First-principles data

Formula, Space group, Case, Functional, Remark, Theoretical band gap [eV], expt.
Ir2Ti2Ca, "I4/mmm, No. 139", "(100) surface plane, 4.2 Å thick film", HSEsol+SOC, -, 0.00, -
Ni7TaAs2, "I4/mmm, No. 139", "(100) surface plane, 3.7 Å thick film", HSE06 hybrid DFT, -, 0.00, -
V4MnAl, P4/mmm, "(110) surface, 4.2 Å film", r2SCAN+rVV10, -, 0.00, -
CuCo2Zr2, "P4/mbm, No. 127", "(101) surface plane, 12.2 Å thick film", HSE12s, -, 0.00, -
CuPd3, -, "(0001)-cut slab, roughly 9 Å in thickness, outermost Cu sites occupied by Zn", r2SCAN meta-GGA, -, 0.00, -
V2AgGa, P21/m, -, HSE12s, -, 0.00, -
LaPtAs, I41md, "(110) surface, 5.9 Å film", r2SCAN meta-GGA, -, 0.38, -
Fe3AlGe, R-3m, -, HSE06 hybrid DFT, -, 0.00, -
Pt8Sr2SbP11, "P1, No. 1", -, HSE06 hybrid DFT, -, 0.59, -
MnO2, I4/m, -, HSE06 hybrid DFT, not the ground state, 3.05, band gap = 1.3 eV (α)
KLi2AsBr6, R-3, -, HSE06 hybrid DFT, -, 3.98, -
Fe4TeSe3S4, "Cm, No. 8", -, HSE06 hybrid DFT, -, 0.83, -
RhIr8, "I4/mmm, No. 139", "(100) surface plane, 12.2 Å thick film", DFT (PBEsol), -, 0.00, -
CdMgS2, "Pna21, No. 33", "(010) surface plane, 8.1 Å thick film", TPSS, -, 2.82, -
AgCoY2, "P4/mmm, No. 123", "(110) surface plane, 4.7 Å thick film", HSE06 hybrid DFT, -, 0.00, -
TaLaGe, "P4/nmm, No. 129", "(100) surface plane, 10.1 Å thick film", HSE06 hybrid DFT, -, 0.00, -
NiMnSe2, "P-3m1, No. 164", -, PBEsol+DMFT, -, 0.00, -
AlGaS2Se, "Cm, No. 8", -, HSE06 hybrid DFT, -, 2.94, -
Cu2Pd6Ge, "P-62m, No. 189", -, vdW-DF3-opt2, -, 0.00, -
Cu4Ni4Rh, "I4/mmm, No. 139", "(001) surface plane, 5.3 Å thick film", HSE06 hybrid DFT, -, 0.00, -
GaNi2La2, "P4/mbm, No. 127", "(100) surface plane, 3.6 Å thick film", HSE06 hybrid DFT, -, 0.00, -
BiCuBa, "I41md, No. 109", "(110) surface plane, 10.0 Å thick film", DFT (PBEsol), -, 0.31, -
rutile VO2, -, "(110) surface plane, 12.8 Å thick film", HSE06 hybrid DFT, doubtful, 0.69, bulk VO2 (P21/c): band gap = 0.6 eV
Al2GaIn3AsP5, "Cm, No. 8", -, r2SCAN meta-GGA, -, 1.66, -
Ga2Te5, "Cmc21, No. 36", "2D sheet, 2-layer", HSE06+D3, -, 1.39, "Ga2Te5 (I4/m): smallest direct gap = 1.36 eV (film, optical absorption corrected for scattering)"
IrTiSc, "P-62m, No. 189", "(10-10) surface plane, 15.0 Å thick film", DFT (PBEsol), -, 0.00, -
Pd3Sc2Y, "P4/mmm, No. 123", -, HSE06 hybrid DFT, -, 0.00, -
WMoSSe3, P21/m, "sheet, 2 layers", HSE06@PBE, -, 1.70, -
SnAg2Pd3, "Cmmm, No. 65", -, HSE06 hybrid DFT, -, 0.00, -
MoNb4Ta4, "I4/mmm, No. 139", "(100) surface plane, 9.8 Å thick film", HSE06 hybrid DFT, -, 0.00, -
Al5Pd2Zr, -, "(100)-cut slab, thickness: approx. 10 Å, indexing: ordered cell, substitution: In for outermost Al", HSE06 hybrid DFT, -, 0.00, -
ScGa3Al2P6, C222, -, TASK, -, 2.17, -